{"compound": "monoclinic SnMoO2", "space_group": "#12", "method": "r2SCAN", "cell volume per atom [Å^3/atom]": 14.7}
{"compound": "tetragonal Cs3Ir2Ge2", "space_group": "#139", "method": "r²SCAN+rVV10", "cell volume per atom [Å^3/atom]": 42.2}
{"compound": "BaFe2Se3", "space_group": "Pm", "method": "r²SCAN+rVV10", "calculated VBM–CBM gap [eV]": 0.90, "experimental value": "BaFe2Se3 (Pnma): band gap = 0.25 eV (single crystal, 300 K, optical conductivity onset from reflectivity)"}
{"compound": "tetragonal YBi3O6", "space_group": "#121", "method": "r²SCAN+U", "formation energy [eV per atom]": -2.02}
{"compound": "orthorhombic YThSi2", "space_group": "#63", "method": "r2SCAN", "bulk elastic modulus [GPa]": 96}
{"compound": "KTiOF3", "space_group": "R3", "method": "HSE06", "calculated direct gap Eg^dir [eV]": 7.07, "D_calc [g/cm^3]": 2.12}
{"compound": "rhombohedral Hf2Pb2C", "space_group": "#166", "method": "vdW-DF-cx", "magnetic moment [Bohr magnetons per atom]": 0.00}
{"compound": "skutterudite NiP3", "system": "compare: mixture", "method": "RPBE against the same mixture", "energy above the competing-phase mixture (RPBE) [meV/atom]": -16}
{"compound": "triclinic Mg8Mo16O55Te", "space_group": "#1", "method": "HSE06", "cell volume per atom [Å^3/atom]": 16.4}
{"compound": "rhombohedral Co2O3", "space_group": "#167", "method": "r2SCAN", "formation energy [eV per atom]": -1.32}
{"compound": "rhombohedral ordered Ge0.125Si0.875", "space_group": "#166", "method": "HSE06", "formation energy [eV per atom]": 0.01}
{"compound": "La4IrCu2Si3HCl", "space_group": "P3m1", "method": "PBEsol", "shear elastic modulus [GPa]": 36, "tensile modulus [GPa]": 94}
{"compound": "tetragonal Mg9PdSi10P20", "space_group": "#82", "method": "HSE06", "calculated VBM–CBM gap [eV]": 1.19}
{"compound": "gamma-ZnCl2", "method": "HSE06", "calculated VBM–CBM gap [eV]": 5.40}
{"compound": "monoclinic Ba2Al8S13", "space_group": "#6", "method": "r2SCAN", "D_calc [g/cm^3]": 2.81, "energy above the convex hull of competing phases [meV/atom]": 44, "crystal binding energy relative to isolated atoms [eV per atom]": 4.56}
{"compound": "rhombohedral Ca3HfP2Se2", "space_group": "#166", "method": "evGW0", "calculated VBM–CBM gap [eV]": 0.85}